With PBEsol, we obtain for MoPt3 (I4/mmm) (remark: without LO-TO splitting) a highest-frequency Γ mode without LO–TO splitting of 185 cm-1.
With rVV10, we obtain for As4S5 (P2_1) (remark: without LO-TO splitting) a highest-frequency Γ mode without LO–TO splitting of 359 cm-1.
With HSE06, we obtain for Zr2MoAu (Fm-3m) (+3% biaxial strain in the (001) plane) (remark: without LO-TO splitting) a highest-frequency Γ mode without LO–TO splitting of 206 cm-1.
Calculations on the zirconium niobium arsenide ZrNbAs2 (P6_3mc) with PBEsol (remark: without LO-TO splitting) yield a highest-frequency Γ mode without LO–TO splitting of 277 cm-1.
Calculations on chalcopyrite CuBSe2 (-4.5% biaxial strain in the (100) plane) with PBEsol (remark: without LO-TO splitting) yield a highest-frequency Γ mode without LO–TO splitting of 621 cm-1.
Calculations on the niobium vanadium silicide Nb2VSi2 (P4/mbm) with SevenNet-0 (machine-learned potential) (remark: without LO-TO splitting) yield a highest-frequency Γ mode without LO–TO splitting of 447 cm-1.
Calculations on the hafnium ruthenium titanium silicide HfRuTiSi2 (I-4m2) (on the lattice of HfRuNiSi2) with PBEsol (remark: without LO-TO splitting) yield a highest-frequency Γ mode without LO–TO splitting of 660 cm-1.
Calculations on Mg2Hg2SSe3 (P3m1) (-3% biaxial strain in the (10-10) plane, other dimensions held) with PET-OMAD-S (machine-learned potential) (remark: without LO-TO splitting) yield a highest-frequency Γ mode without LO–TO splitting of 364 cm-1.
With HSE06, we obtain for beta-Mg2Si (+1.5% biaxial strain in the (110) plane) (remark: without LO-TO splitting) a highest-frequency Γ mode without LO–TO splitting of 281 cm-1. Experiment gives unstrained Mg2Si (Fm-3m) a highest zone-centre phonon of 266.9 cm⁻¹ (300 K, infrared-active TO mode).
Calculations on AlAsO4 (P3_121) with PBEsol (remark: without LO-TO splitting) yield a highest-frequency Γ mode without LO–TO splitting of 992 cm-1.
With PBEsol, we obtain for the magnesium zinc telluride Mg3Zn2Te5 (I-4m2) (+2.25% uniaxial strain along [001]) (remark: without LO-TO splitting) a highest-frequency Γ mode without LO–TO splitting of 296 cm-1.
Calculations on Ba3OS2 (P-3m1) with HSE06 (remark: without LO-TO splitting) yield a highest-frequency Γ mode without LO–TO splitting of 302 cm-1.
With HSE06, we obtain for SrAg5 intermetallic (F-43m) (on the lattice of CaAg5) (remark: without LO-TO splitting) a highest-frequency Γ mode without LO–TO splitting of 224 cm-1.
Calculations on TaMoIr2 intermetallic (I-4m2) with r2SCAN (remark: without LO-TO splitting) yield a highest-frequency Γ mode without LO–TO splitting of 202 cm-1.
With PET-OMat-S (machine-learned potential), we obtain for ilmenite-type MnNiO3 (-1% biaxial strain in the (0001) plane) (remark: without LO-TO splitting) a highest-frequency Γ mode without LO–TO splitting of 632 cm-1.
With r2SCAN, we obtain for the magnesium cadmium mercury selenide MgCdHgSe3 (Cm) (remark: without LO-TO splitting) a highest-frequency Γ mode without LO–TO splitting of 277 cm-1.
With HSE12, we obtain for CoNi3In4 intermetallic (Im-3m) (remark: without LO-TO splitting) a highest-frequency Γ mode without LO–TO splitting of 221 cm-1.
Calculations on the magnesium copper oxide MgCuO2 (Cmme) (-1.5% uniaxial strain along [010]) with r2SCAN (remark: without LO-TO splitting) yield a highest-frequency Γ mode without LO–TO splitting of 578 cm-1.
With r2SCAN, we obtain for the calcium lanthanum nickel silicide CaLaNi2Si4 (Amm2) (+3% biaxial strain in the (100) plane, other dimensions held) (remark: without LO-TO splitting) a highest-frequency Γ mode without LO–TO splitting of 359 cm-1.
Calculations on Ca2InPN4 (Pmn2_1) with r²SCAN+D4 (remark: without LO-TO splitting) yield a highest-frequency Γ mode without LO–TO splitting of 938 cm-1.
Calculations on the silver scandium fluoride Ag2ScF5 (Immm) with PBEsol (remark: without LO-TO splitting) yield a highest-frequency Γ mode without LO–TO splitting of 514 cm-1.
Calculations on scheelite-type ScVO4 with PBEsol (remark: without LO-TO splitting) yield a highest-frequency Γ mode without LO–TO splitting of 822 cm-1. In experiments on it, the highest zone-centre phonon is 826.1 cm⁻¹ (powder, Raman).
Calculations on Ga2AlPAs2 (I-4m2) with GFN1-xTB (tight binding) (remark: without LO-TO splitting) yield a highest-frequency Γ mode without LO–TO splitting of 352 cm-1.
With r2SCAN, we obtain for GeC (P-6m2) (remark: without LO-TO splitting) a highest-frequency Γ mode without LO–TO splitting of 896 cm-1.
Calculations on CdBiS2I (C2/m) with r2SCAN (remark: without LO-TO splitting) yield a highest-frequency Γ mode without LO–TO splitting of 302 cm-1.
Calculations on InGaAl2P2Sb2 (P2) (+2.4% biaxial strain in the (001) plane) with PET-OMat-S (machine-learned potential) (remark: without LO-TO splitting) yield a highest-frequency Γ mode without LO–TO splitting of 353 cm-1.
With PBEsol, we obtain for GaBiTe2 (R-3m) (remark: without LO-TO splitting) a highest-frequency Γ mode without LO–TO splitting of 118 cm-1.
With LDA, we obtain for the scandium indium aluminum nitride Sc2InAlN4 (Cmmm) (remark: without LO-TO splitting) a highest-frequency Γ mode without LO–TO splitting of 670 cm-1.
Calculations on MgTlF3 fluoroperovskite (at 8 GPa) with r2SCAN (remark: without LO-TO splitting) yield a highest-frequency Γ mode without LO–TO splitting of 481 cm-1.
Calculations on the lead mercury zinc telluride Pb2Hg2Zn3Te7 (R3m) with HSE06 (remark: without LO-TO splitting) yield a highest-frequency Γ mode without LO–TO splitting of 170 cm-1.
Calculations on the silver titanium fluoride Ag3TiF7 (Cm) (on the lattice of Ag3HfF7) with r2SCAN (remark: without LO-TO splitting) yield a highest-frequency Γ mode without LO–TO splitting of 544 cm-1.
Calculations on YZr2Al intermetallic (P4/mmm) with optPBE-vdW (remark: without LO-TO splitting) yield a highest-frequency Γ mode without LO–TO splitting of 225 cm-1.